[PET-OMat-S (machine-learned potential)] CoCu (R-3m): single-crystal elastic constant C44 = 57.97 GPa, polycrystalline Poisson's ratio ν (Hill average) = 0.317, longitudinal wave speed cL in a polycrystal = 5.404 km/s, transverse sound velocity vt of the polycrystalline aggregate = 2.795 km/s, elastic Debye temperature θD = 415.0 K
[SevenNet-0 (machine-learned potential)] ordered Sr0.5Ca0.5MgO4 (No. 2): bulk modulus K = 78 GPa
[PBEsol+D3(BJ)] gamma-GaSe (No. 160), two-dimensional crystal, layer count 3: cleaving energy = 0.49 J/m2
[DFT (LDA)] GaScO3 (C2/m), (100) surface, 12.7 Å film: EA = 3.55 eV
[DFT-PBE] HfZrWN3 (Imm2), (010) surface, 6.7 Å film: work function φ = 2.95 eV
[DFT-PBEsol] ordered Hf0.5Ti0.5Si (No. 31): formation energy per atom = -0.86 eV atom⁻¹
[DFT-r2SCAN] Si2CGe (No. 156), (11-20) surface plane, slab thickness = 6.9 Å: EA = 4.46 eV
[LDA (VWN)] rhombohedral Bi2Se3 (R-3m), sheet, 1 layer: calculated bandgap energy = 0.83 eV; vs experimental value: Bi2Se3 (tetradymite-type layered, R-3m): optical gap = 0.82 eV (few layers, film, 2 layers, optical absorption)
[DFT-PBEsol] NbWMo (P3m1), (11-20) surface, 11.2 Å film: surface energy = 3.08 J/m2
[LAK] SrSnO3 (No. 74), Cl_O defect (3-fold site), 1/24 substitution: calculated width of the largest electronic gap close to EF = 2.442 eV, calculated occupied-unoccupied gap = 0.000 eV; vs experimental value: undoped SrSnO3 (orthorhombic perovskite, Pnma): band gap = 4.27 eV (indirect)
[DFT-r2SCAN] Cs3As2I9 (No. 164): calculated bandgap energy = 1.54 eV
[DFT-PBE] Mn3NiF8 (No. 10), neutral Ni_Mn defect (site 2 of 2), supercell of 24 atoms: total magnetization of the cell = 9 Bohr magnetons, max. atomic spin moment ms = 4.863 Bohr magnetons